Calculated properties

At the r2SCAN+rVV10 level, AgC₂Sb (P1̄) shows a volume per atom of 17 Å³/atom.

At the r2SCAN meta-GGA level, intermetallic LaPd₃ (P6₃/mmc) shows a volume per atom of 19 Å³/atom. Experimentally, LaPd3 (Pm-3m) has a volume of 18.89 Å³/atom (diffraction).

According to r2SCAN meta-GGA, Zn₃CoTaN₄ (zinc cobalt tantalum nitride) (Pnma) has a volume per atom of 13 Å³/atom.

According to HSE06 hybrid DFT, InAl3As4 (P-43m) has a volume per atom of 24 Å³/atom.

At the r2SCAN meta-GGA level, ZnAlGeN3 (Pna21) shows a volume per atom of 11 Å³/atom.

According to r2SCAN+rVV10, copper(I) borate (R32) has a volume per atom of 10 Å³/atom.

At the r2SCAN+rVV10 level, GeWTe3 (P-1) shows a volume per atom of 27 Å³/atom.

At the r2SCAN meta-GGA level, intermetallic BaNi₂Al (P6/mmm) shows a volume per atom of 23 Å³/atom.

At the DFT (PBEsol) level, Nb5Fe3 (Im-3m) shows a volume per atom of 15 Å³/atom.

According to r2SCAN meta-GGA, Gd₂MgO₄ (gadolinium magnesium oxide) (Pnma) has a volume per atom of 15 Å³/atom.

According to r2SCAN meta-GGA, Cs₂K₃Ti₂F₁₃ (cesium potassium titanium fluoride) (Cm) has a volume per atom of 19 Å³/atom.

At the r2SCAN meta-GGA level, VPd₂Ge₃ (vanadium palladium germanide) (Pmc2₁) (treated as non-magnetic) shows a volume per atom of 15 Å³/atom.